Compound	Symmetry	Case	Functional	Remark	Computed electronic band gap [eV]	measured
L12 PdCu₃	Pm-3m	-	PBE+SOC	-	0.00	PdCu3 (Fm-3m): band gap 0 eV (a metal, no gap)
cubic VF₂	Fm-3m	-	DFT (PBE)	-	0.00	-
tetragonal ordered In₀.₅Ga₀.₅N	P-4m2	-	GW (G0W0@PBE)	-	0.92	In0.5Ga0.5N (alloy, wurtzite, P63mc): band gap 1.75 eV (film, 295 K, optical absorption)
cubic NaLi₂Sb	Fm-3m	-	DFT (PBEsol)	-	0.66	-
ZnSe	-	ε_biax = +1% in the (111) plane	HSEsol	-	2.25	unstrained ZnSe (F-43m): band gap 2.67 eV (300 K, direct)
half-Heusler LiZnAs	F-43m	-	GW (G0W0@PBE)	-	1.44	band gap 1.51 eV (300 K, optical absorption edge)
smithsonite (ZnCO3)	R-3c	-	PBE0@PBE	-	6.68	-
rocksalt BaSe	Fm-3m	6 GPa	GW (G0W0@PBE)	-	2.76	BaSe (NaCl type, Fm-3m) at ambient pressure: band gap 3.42 eV (single crystal, 2 K, indirect, X conduction band to Γ valence band)
rhombohedral NaNCO	R3m	-	HSE06@PBE	-	5.95	-
T2-MgAl2C2	P-3m1	-	DFT-LDA	-	1.69	-
cubic Li₂S	-	ε_[111] = -2%, uniaxial	GW (G0W0@PBE)	-	5.02	-
marcasite-type RuAs₂	Pnnm	-	GW (G0W0@LDA)	-	0.78	optical gap 0.8 eV (powder, 295 K, approximate, diffuse reflectance)
CuAu-ordered In₀.₅Ga₀.₅Sb	-	-	rev-vdW-DF2	-	0.00	In0.5Ga0.5Sb (alloy, F-43m): band gap 0.34 eV
beta-PbF₂	-	-	GLLB-SC	-	7.24	band gap 5.0 eV (cubic)
rhombohedral TlBiS₂	R-3m	-	LDA (VWN)	doubtful: the gap is so narrow that the bands may be crossed or inverted	0.14	band gap 0.4 eV
MgPbSe2	R-3m	-	r2SCAN+rVV10	-	1.03	-
HfSnSe4	I-4	-	DFT-LDA	-	0.73	-
rocksalt RbCl	-	-	AM05+SOC	-	5.07	band gap 8.3 eV
GaAs	-	-	GW (G0W0@PBEsol)	-	1.26	band gap 1.43 eV (zincblende)
Si	-	-	DFT (PBE)	-	0.61	band gap 1.12 eV (cubic, 298 K)
HfTi2CN2	P-3m1	-	DFT (r2SCAN)	-	0.00	-
rhombohedral KAuF₆	R-3m	same cell size and shape as KAsF₆	DFT (PBEsol)	doubtful	2.04	-
trigonal SrGaSnH	P3m1	-	DFT (r2SCAN)	-	0.75	-
cubic perovskite KTaO₃	-	4 GPa	GW (G0W0@PBE)	-	3.34	KTaO3 (Pm-3m): band gap 3.6 eV (n-type)